Simulation summary

Q: What does vdW-DF2 give for TiMoRu3Co3 (space group P4mm)?
A: The volume per atom is 14 Å3/atom.

Task: estimate the PBEsol result for famatinite-type Cu3SbSe4 (+3% biaxial strain in the (001) plane).
Answer: perpendicular strain ε_⊥ along the (001) normal -4.219 %

Q: What does r2SCAN give for Cs4CdPb3Br12 (space group Im-3m) (+1.2% biaxial strain in the (001) plane)?
A: The elastic strain energy is 1.695 meV per atom and the mean in-plane stress σ_∥ (positive = tensile) is 0.621 GPa.

Task: estimate the PBE result for HfNi3B4 (space group P6_3/m).
Answer: max. atomic spin moment m_s 0.000 μ_B

Q: What does PET-OMAD-S+D3(BJ) (machine-learned potential) give for In2NAs (space group Pmm2)?
A: The volume per atom is 21 Å3/atom.

Q: What does PET-MAD-S 1.6 (machine-learned potential) give for Y3Pt2Ga9 (space group Immm)?
A: The volume per atom is 18 Å3/atom.

Experimentally, unstrained BaTiO3 (P4mm) has an electronic permittivity of 5.8 (from n squared). Experimentally, unstrained BaTiO3 (perovskite, P4mm) has a refractive index of 2.4. Experimentally, unstrained BaTiO3 (tetragonal, P4mm) has a size of the birefringence of 0.072 (single crystal, at 546.1 nm).
Q: What does PBEsol give for tetragonal BaTiO3 (space group P4mm) (+1% biaxial strain in the (001) plane)?
A: The lowest zone-center optical phonon frequency (negative if imaginary) is -185.0 cm⁻¹, the mean electronic dielectric constant ε_∞ is 6.410, the directionally averaged long-wavelength refractive index is 2.532 and the double refraction (n_e − n_o) is -0.095.

Task: estimate the PBE result for B1 ScAs (remark: without LO-TO splitting).
Answer: top zone-centre optical mode 233 cm⁻¹

Experimentally, unstrained Si3N4 (P31c) has an optical gap of 5.6 eV (powder, diffuse reflectance edge).
Q: What does PW91 give for alpha-Si3N4 (-1% biaxial strain in the (10-10) plane)?
A: The calculated direct band gap is 4.649 eV.

When unstrained Mn3Ga (I4/mmm) is measured, the ordered moment is 2 μB (powder, for Mn, neutron diffraction).
Q: What does PBE give for D022 Mn3Ga (+3% uniaxial strain along [100])?
A: The N(E) within ~0.2 eV of E_F is 0.710 states/eV per atom, the average band velocity magnitude at E_F is 3.126 10⁵ m/s, the near-E_F spin polarization is -51.19 % and the max. atomic spin moment m_s is 3.161 μ_B.

Q: What does PBEsol give for MnSbO3 (space group R3m) (-2% biaxial strain in the (0001) plane)?
A: The max. atomic spin moment m_s is 3.631 μ_B, the elastic strain energy is 8.499 meV per atom and the mean in-plane stress σ_∥ (positive = tensile) is -5.312 GPa.

Task: estimate the RPBE+D3 result for In5AlN6 (space group P3m1) (remark: doubtful: it includes the strain energy of another functional's geometry).
Answer: formation energy per atom 0.0 eV atom⁻¹

Task: estimate the PBEsol result for ordered YSc0.5Al0.5N2 (space group P2/m) (at 2 GPa).
Answer: volume per atom 12 Å3/atom

Q: What does PW91 give for CaPbTi2S6 (space group P4/mmm) (on the lattice of SrPbTi2S6)?
A: The N(E) within ~0.2 eV of E_F is 0.302 states/eV per atom.

Task: estimate the RPBE result for Ni4GeSi (space group P-6m2).
Answer: N(E) within ~0.2 eV of E_F 0.602 states/eV per atom

Task: estimate the r2SCAN result for Zn2AsBr (space group R-3m).
Answer: volume per atom 21 Å3/atom

Task: estimate the GLLB-SC result for Mg3SeTe2 (space group Imm2) (remark: doubtful).
Answer: hole effective mass (harmonic mean over directions) 0.825 m₀

Q: What does PBEsol give for HFeSe2 (space group Pnnm) (+1.5% biaxial strain in the (100) plane)?
A: The N(E) within ~0.2 eV of E_F is 0.455 states/eV per atom, the near-E_F spin polarization is 9.54 % and the max. atomic spin moment m_s is 0.689 μ_B.

Experiment gives unstrained FeAs (orthorhombic MnP-type, Pnma) an ordered moment of 0.5 μB (powder, for Fe, 12 K, neutron diffraction).
Q: What does PBE give for westerveldite (FeAs) (+1.2% biaxial strain in the (010) plane)?
A: The max. atomic spin moment m_s is 1.210 μ_B, the elastic strain energy is 2.946 meV per atom and the mean in-plane stress σ_∥ (positive = tensile) is 3.085 GPa.

Task: estimate the PET-MAD-S 1.6 (machine-learned potential) result for CdSiAs2 (space group P3m1).
Answer: Hill shear modulus 22.71 GPa, Young's modulus (Voigt–Reuss–Hill average) 60.30 GPa, c11 82.91 GPa, c12 46.73 GPa, c13 36.78 GPa and c33 123.1 GPa

Task: estimate the revPBE result for rock-salt ZrO (space group Fm-3m).
Answer: N(E) within ~0.2 eV of E_F 0.483 states/eV per atom

Q: What does PBE give for rock-salt ScBi (space group Fm-3m)?
A: The bulk modulus is 59 GPa.

Q: What does r2SCAN+D4 give for B2NP (space group Amm2) (at 2 GPa)?
A: The calculated direct band gap is 1.305 eV.

Q: What does PBEsol give for SrPbTi2O6 (space group I4mm) (-2.25% uniaxial strain along [001], other dimensions held)?
A: The mean nearest-neighbor separation is 2.047 Å.

Task: estimate the optB88-vdW result for ZnSiN2 (space group R-3m).
Answer: calculated bandgap energy 2.2 eV

Q: What does rVV10 give for ordered W0.5Mo0.5Te2 (space group P-6m2)?
A: The lattice parameter a is 3.598 Å, the cell length c is 14.24 Å, the mass density is 8.220 g/cm³, the mean nearest-neighbor separation is 2.767 Å, the shortest W–X distance (X in the first shell) is 2.769 Å and the largest W–ligand distance in the first coordination shell is 2.769 Å.

Task: estimate the PBE+D3(BJ) result for AlBNSb (space group P-6m2).
Answer: Hill shear modulus 41.05 GPa, Young's modulus (Voigt–Reuss–Hill average) 103.7 GPa, c11 327.8 GPa, c12 152.8 GPa, c13 16.44 GPa and c33 29.48 GPa

Task: estimate the LDA result for C49 TiSi2 (space group Cmcm) (+1.5% shear strain between [100] and [010]).
Answer: N(E) within ~0.2 eV of E_F 0.260 states/eV per atom, elastic strain energy 1.205 meV per atom and σ_shear 1.882 GPa

Q: What does PET-OMat-S (machine-learned potential) give for Hf2Zr2CN3 (space group P-6m2)?
A: The lowest zone-center optical phonon frequency (negative if imaginary) is 61.57 cm⁻¹.

Q: What does PBE+D3(BJ) give for VNbS2Se2 (space group P3m1)?
A: The volume per atom is 19 Å3/atom.

As measured, PdTe2 (CdI2 type, P-3m1) at ambient pressure has a melting point of 740 °C.
Task: estimate the r2SCAN result for 1T-PdTe2 (at 8 GPa).
Answer: N(E) within ~0.2 eV of E_F 0.427 states/eV per atom, average band velocity magnitude at E_F 7.558 10⁵ m/s and melting temperature 1213 K

When HgS (F-43m) is measured, the C44 is 26.4 GPa (cubic). When HgS (cinnabar, P3121) is measured, the transverse speed of sound is 1.27 km/s. When HgS (phase not stated) is measured, the Debye temperature is 152 K (calorimetric, extrapolated to 0 K).
Q: What does LDA give for beta-HgS (space group F-43m)?
A: The Hill shear modulus is 10.95 GPa, the Young's modulus (Voigt–Reuss–Hill average) is 31.23 GPa, the c44 is 17.41 GPa, the S-wave velocity of the polycrystalline material is 1.187 km/s and the θ_D from the mean sound velocity is 137.6 K.